{"formula": "NiSn4", "sg": "Ccce", "xc": "DFT (PBE)", "remark": "doubtful", "density of states within about 0.2 eV of the Fermi energy [states/eV per atom]": 0.371}
{"formula": "Mn3MgLi2O8", "sg": "R-3m", "xc": "PBE+U", "maximum spin magnetic moment on a single atom [μB]": 3.132, "lab value": "Mn3MgLi2O8 (cation-ordered cubic spinel, P4332): ordered moment 3 μB (powder, for Mn, 1.8 K, SQUID magnetisation isotherm up to 7 T)"}